Calculated properties

PtGe3Se3Te (P4/mmm), -1% uniaxial strain along [110]
functional: PET-OMAD-S (machine-learned potential)
energy relative to the unstrained structure: 0.285 meV per atom
uniaxial tensile stress (negative in compression): -0.445 GPa

SnSi6Ge7 (C2)
functional: DFT (PBEsol)
lattice parameter a: 12.55 Å
lattice parameter b: 5.617 Å
lattice parameter c: 8.879 Å
crystal density: 4.266 g/cm³
average nearest-neighbour interatomic distance: 2.413 Å
∠(a, c) of the conventional cell: 98.16 °

Zr<sub>3</sub>Ti<sub>3</sub>In<sub>2</sub>C<sub>2</sub> (P-4m2), biaxial ε<sub>∥</sub> = +1.5%, (001) plane
functional: DFT (PBE)
V/N: 18 Å3/atom

Li2Sr6SbAsO12 (R-3), -1.6% biaxial strain in the (11-20) plane
functional: r2SCAN+SOC
remark: doubtful
directionally averaged hole effective mass (harmonic mean): 2.013 m_e

InGaP2 (Pmn21), -2.25% biaxial strain in the (001) plane
functional: DFT (PBE)
lattice parameter a: 3.953 Å
lattice parameter b: 7.944 Å
lattice parameter c: 5.845 Å
crystal density: 4.460 g/cm³
average nearest-neighbour interatomic distance: 2.410 Å
minimum distance from In to its nearest neighbors: 2.532 Å

CaTa2O6 (Fm-3m)
functional: DFT (PBE)
lattice parameter a: 7.935 Å
crystal density: 6.620 g/cm³
average nearest-neighbour interatomic distance: 2.075 Å

TiWTaC3 (C2)
functional: PW91
electronic DOS in a window of about ±0.4 eV centered on the Fermi energy: 0.358 states/eV per atom

MgCu2-type ZrW<sub>2</sub>, biaxial ε<sub>∥</sub> = -2.4%, (001) plane
functional: EAM (force field)
remark: without LO-TO splitting
highest phonon wavenumber at q = 0 (without LO–TO splitting): 276 cm⁻¹

Fe3Ge (Pm-3m)
functional: DFT (PBEsol)
V/N: 12 Å3/atom
experimental value: Fe3Ge (P63/mmc): volume 12.21 Å³/atom (diffraction)

CdZnMn<sub>4</sub>O<sub>8</sub> (F222), biaxial ε<sub>∥</sub> = -1.5%, (001) plane
functional: DFT (PBEsol)
lattice parameter a: 7.894 Å
lattice parameter b: 8.046 Å
lattice parameter c: 9.808 Å
crystal density: 5.604 g/cm³
average nearest-neighbour interatomic distance: 1.915 Å
minimum distance from O to its nearest neighbors: 1.889 Å

H<sub>4</sub>NF (P6<sub>3</sub>mc), biaxial ε<sub>∥</sub> = -0.5%, (0001) plane
functional: r2SCAN meta-GGA
energy relative to the unstrained structure: 0.050 meV per atom
average in-plane normal stress (+ tensile, − compressive): -0.157 GPa

GeSiN<sub>2</sub>O (Cc)
functional: DFT (PBE)
ε(0): 7

HfGeSi<sub>2</sub>O<sub>8</sub> (I-4m2), biaxial ε<sub>∥</sub> = -1.6%, (001) plane
functional: MACE-MPA-0+D3(BJ) (machine-learned potential)
V/N: 10 Å3/atom

titanium dioxide (Fd-3m), pressure: 4.5 GPa
functional: DFT (PBEsol)
electron effective mass: 0.91 m_e
experimental value: TiO2 (anatase, I41/amd) at ambient pressure: electron mass 1 m_e (single crystal)

Sc<sub>2</sub>SeTe<sub>2</sub> (R-3m)
functional: vdW-DF-cx
remark: doubtful: the gap is so narrow that the bands may be crossed or inverted
calculated smallest valence-to-conduction band gap at the same k-point: 0.946 eV

Mo<sub>3</sub>VS<sub>7</sub>Se (P3m1)
functional: rev-vdW-DF2
total magnetic moment per atom: 0.1 μB per atom

Hf<sub>3</sub>O (R-3c)
functional: PW91
N(E<sub>F</sub>): 0.267 states/eV per atom

TaNbVSi<sub>6</sub> (P2)
functional: DFT-LDA
remark: doubtful: the k-mesh, or the interpolation on it, may be too coarse
electronic DOS in a window of about ±0.2 eV centered on the Fermi energy: 0.439 states/eV per atom

SnSb<sub>2</sub>Te<sub>4</sub>, isolated sheet
functional: HSE06 hybrid DFT
electron affinity: 4.3 eV

NaPSeTe (P3m1)
functional: AM05
remark: doubtful: the gap is so narrow that the bands may be crossed or inverted
calculated smallest valence-to-conduction band gap at the same k-point: 0.190 eV

monoclinic Pb4SSeTe2 (P2/m), +1.8% shear deformation between [100] and [010]
functional: HSE03
calculated smallest valence-to-conduction band gap at the same k-point: 0.853 eV

chromium tantalate (Pmn2<sub>1</sub>)
functional: PET-OMat-S (machine-learned potential)
remark: without LO-TO splitting
highest phonon wavenumber at q = 0 (without LO–TO splitting): 789 cm⁻¹

spinel iron chromium sulfide
functional: DFT (PBE)
V/N: 17 Å3/atom
experimental value: volume 17.83 Å³/atom (diffraction)

zinc-blende tungsten mononitride
functional: PET-OMAD-S (machine-learned potential)
total energy with respect to the P63mc structure: 447.1 meV per atom